Simulation summary

Formula, Symmetry, Theory, a-axis length [Å], lab value
L21 AlFeCo2, -, DFT-r2SCAN, 5.659, "a = 5.73 Å (polycrystal, X-ray diffraction)"
Pd3Ba4, "I-43d, No. 220", DFT-r2SCAN, 9.807, -